Computed values

Formula & Space group & Case & Method & Remark & Result & measured \\
\hline
ZrTeS4 & C2/m & two-dimensional (2D) nanosheet, 3L & HSE06+D3 & - & theoretical smallest direct gap 1.617 eV & - \\
InAlS3 & C2/m & two-dimensional (2D) nanosheet, 1-layer slab & HISS+SOC & - & theoretical smallest direct gap 3.410 eV & - \\
Cs3VO2S2 & Imm2 & - & vdW-DF3-opt2 & - & theoretical smallest direct gap 2.304 eV & - \\
CsCNSe (010) surface & Pnma & d_slab = 15.9 Å & hybrid DFT (HSE06) & - & theoretical smallest direct gap 4.722 eV & - \\
Zr2N2S & P-3m1 & - & WC & - & theoretical smallest direct gap 1.530 eV & - \\
KRuO3 & R-3m & (10-11) surface, 17.9 Å film & hybrid DFT (HSE06) & doubtful & theoretical smallest direct gap 0.268 eV & - \\
Ba3SnCl2 & - & (010)-oriented film, about 10 Å thick, orientation given in the ordered crystal's axes, with calcium in place of the outermost barium & hybrid DFT (HSE06) & - & theoretical smallest direct gap 0.450 eV & - \\
Ta3TeI7 & P63mc & two-dimensional (2D) nanosheet, 2L & HISS+SOC & - & theoretical smallest direct gap 0.824 eV; hole mass (harmonic mean over directions) 1.238 m_e & - \\
Cs2MgBr4 (100) surface & I4/mmm & d_slab = 13.4 Å & hybrid DFT (HSE06) & - & theoretical smallest direct gap 4.776 eV & - \\
MgAg2GeTe4 (100) surface & I-42m & d_slab = 15.8 Å & hybrid DFT (HSE06) & - & theoretical smallest direct gap 0.786 eV & - \\
ordered Mg0.2Cd0.8S0.6Te0.4 (100) surface & I-4m2 & d_slab = 4.3 Å & HSE12s & - & theoretical smallest direct gap 2.407 eV & - \\
AgZnPO4 & I-4 & (100) surface, 12.8 Å film & DFT (r2SCAN) & - & theoretical smallest direct gap 2.507 eV & - \\
Cs2In2As2O & C2/m & (010) surface, 6.5 Å film & HSEsol & - & theoretical smallest direct gap 1.495 eV & - \\
alpha-magnesium chloride & - & two-dimensional (2D) nanosheet, 4L & DFT (LDA) & - & theoretical smallest direct gap 5.427 eV & bulk MgCl2 (R-3m): band gap = 9.2 eV \\
ordered Mg0.5Zn0.5O (010) surface & Pmc21 & d_slab = 16.8 Å & HSE06@PBE & - & theoretical smallest direct gap 3.446 eV & Mg0.5Zn0.5O (alloy, P63mc): band gap = 4.5 eV (film) \\
Sc4BBrCl4 (010) surface & C2/m & d_slab = 3.6 Å & vdW-DF3-opt2 & doubtful: the gap is so narrow that the bands may be crossed or inverted & theoretical smallest direct gap 0.247 eV & - \\
ordered Cd0.8Hg0.2S0.8Se0.2 (010) surface & Cm & d_slab = 6.2 Å & HISS & - & theoretical smallest direct gap 2.783 eV & - \\
Cs2SiH6 & P-3m1 & - & hybrid DFT (HSE06) & - & theoretical smallest direct gap 3.340 eV & - \\
BeHg5Te6 & Cm & (010) surface, 6.7 Å film & SCAN+rVV10 & - & theoretical smallest direct gap 1.078 eV & - \\
MoReS4 & Cm & - & rVV10 & - & theoretical smallest direct gap 0.452 eV & - \\
RbCdGeAs2 (010) surface & P-1 & d_slab = 15.6 Å & HISS & - & theoretical smallest direct gap 1.710 eV & - \\
anatase titanium dioxide (101) surface & I41/amd & d_slab = 14.0 Å & HSE12s & - & theoretical smallest direct gap 4.845 eV & bulk TiO2 (anatase, I41/amd): smallest direct gap = 3.5 eV \\
NaBeP & P63/mmc & - & hybrid DFT (HSE06) & - & theoretical smallest direct gap 2.461 eV & - \\
CsRbPdSe2 & Imm2 & - & HISS & - & theoretical smallest direct gap 2.886 eV & - \\